HSE06@PBE gives a (010) slab of ordered Mg0.25Zn0.75O (Cm, #8) (film 4.9 angstroms in thickness) a computed smallest direct gap of 3.566 eV. Experiment gives Mg0.25Zn0.75O (alloy, wurtzite, P63mc) a band gap of 3.8 eV (film, 300 K, optical absorption).

PBE0@PBE predicts that a sheet of ordered As2S1.5Se1.5 (Cm, #8) (1 monolayer) has a computed smallest direct gap of 2.410 eV.

HSE06@PBE predicts that WMo2S6 (Cm, #8) has a computed smallest direct gap of 1.800 eV.

DFT-PBE predicts that the (100) surface of monoclinic InGaO3 (C2/m) (19.1 Å film) has a computed smallest direct gap of 1.738 eV. Experimentally, bulk InGaO3 (β-Ga2O3 type, C2/m) has a band gap of 3.3 eV (approximate).